Al2GaN3 in Immm (+1.5% biaxial strain in the (010) plane) was studied in evGW0@r2SCAN, where its calculated band gap E_g equals 4.3 eV. Experiment gives Al2GaN3 (alloy, P63mc) a band gap of 4.87 eV (film, optical transmittance and reflectance).

Within PBEsol, orthorhombic LaGaO3 in Pnma (+2.4% shear strain between [100] and [010]) is found to have a mean nearest-neighbor separation of 2.059 angstrom, a d_min(La–first shell) of 2.392 angstrom and a longest La–neighbour distance in the first coordination sphere of 2.832 angstrom.

Na2InAsI6 in R3 was studied in PBEsol, where its elastic tensor component C13 equals 13.75 GPa, its elastic tensor component C33 equals 23.00 GPa, its elastic tensor component C44 equals 9.99 GPa, its ν (Hill average) equals 0.338, its polycrystalline longitudinal sound velocity equals 2.346 km s⁻¹ and its polycrystalline transverse sound velocity equals 1.159 km s⁻¹.

Ir2HfMg in Fm-3m (on the lattice of MgTiIr2) was studied in TASK, where its electronic DOS in a window of about ±0.2 eV centered on the Fermi energy equals 0.047 states/eV per atom.

InAgCa2S4 in Cm was studied in PBEsol, where its polycrystalline transverse sound velocity equals 1.735 km s⁻¹ and its θ_D from elastic constants equals 195.0 K.

Within LDA, TiGaAl3O8 in Cm is found to have a calculated band gap E_g of 2.5 eV.

Within r2SCAN+SOC, RhLaSi in P4/nmm is found to have an electronic DOS in a window of about ±0.2 eV centered on the Fermi energy of 0.758 states/eV per atom.

Ag2MgGeSe4 in I-4 was studied in HSE06, where its calculated smallest valence-to-conduction band gap at the same k-point equals 1.597 eV.

Within r2SCAN, In3Au2 in P-3m1 is found to have a density ρ of 10.55 g/cm³, a mean nearest-neighbor separation of 2.811 angstrom, a lattice constant a of 4.568 angstrom, a unit cell dimension c of 6.430 angstrom and an average Au-site bond length (11 nearest neighbors) of 3.168 angstrom.

HgCd2SeTe2 in Imm2 was studied in LDA, where its compression modulus equals 50 GPa.

In3PtLa in I4mm was studied in BEEF-vdW, where its electronic DOS in a window of about ±0.2 eV centered on the Fermi energy equals 0.520 states/eV per atom, its G_Hill equals 19.12 GPa, its Young's modulus (Voigt–Reuss–Hill average) equals 52.05 GPa, its elastic tensor component C11 equals 85.28 GPa, its elastic tensor component C12 equals 45.17 GPa and its elastic tensor component C13 equals 56.11 GPa.

ordered Sc0.6Al0.4N in R-3m was studied in PET-OMAD-S (machine-learned potential), where its formation enthalpy equals -1.7 eV/atom.

Within PBEsol, Pt3O8 in R-3 (remark: without LO-TO splitting) is found to have a highest-frequency Γ mode without LO–TO splitting of 680 cm-1.

AlTiTa2N2 in P4/nmm was studied in PBEsol, where its compression modulus equals 199 GPa.

Within SOGGA, BiCa2NaO in P4/mmm is found to have a lowest Γ-point phonon frequency excluding acoustic modes (imaginary reported as negative) of 108.0 cm-1.

Within HISS, ordered Al0.6In0.4P0.8Sb0.2 in P1 (remark: doubtful) is found to have an electron effective mass m* of 0.32 mₑ.

L12 Rh3Zr was studied in PET-MAD-S 1.6 (machine-learned potential), where its V/N equals 15 Å3/atom. In the lab, it shows a volume of 15.14 Å³/atom (diffraction).

Within EAM (force field), Al2Fe3Ti in P4/mmm is found to have an elastic tensor component C44 of 65.16 GPa, a ν (Hill average) of 0.320, a polycrystalline longitudinal sound velocity of 4.966 km s⁻¹, a polycrystalline transverse sound velocity of 2.555 km s⁻¹ and a θ_D from elastic constants of 355.5 K.

ordered Ba0.5Sr0.5SnN2 in I-4 (+1% uniaxial strain along [110], other dimensions held) was studied in PBEsol, where its strain-induced change in total energy equals 0.785 meV/atom and its axial stress under uniaxial loading (tensile positive) equals 1.438 GPa.

Within PBEsol, Pt3W in P4/mmm is found to have a formation enthalpy of -0.3 eV/atom.

Sn4NiCu in P4/mmm was studied in SevenNet-0 (machine-learned potential), where its V/N equals 22 Å3/atom.

spinel MgV2O4 in Fd-3m (+3% biaxial strain in the (001) plane) was studied in r2SCAN (remark: not the ground state), where its density ρ equals 4.269 g/cm³, its mean nearest-neighbor separation equals 1.979 angstrom, its d_min(Mg–first shell) equals 1.971 angstrom, its longest Mg–neighbour distance in the first coordination sphere equals 1.971 angstrom and its perpendicular strain ε_⊥ along the (001) normal equals -5.565 %. As measured, unstrained MgV2O4 (spinel, Fd-3m) has a density of 4.246 g/cm³ (X-ray density).

PdBaO3 in P6_3/mmc was studied in DD-r2SCANH, where its calculated smallest valence-to-conduction band gap at the same k-point equals 3.816 eV.

Within HSE06+D3, rhombohedral Se in R-3 (at 4 GPa) is found to have a calculated smallest valence-to-conduction band gap at the same k-point of 1.964 eV. As measured, Se (P3221) at ambient pressure has a smallest direct gap of 1.95 eV (at an unstated temperature).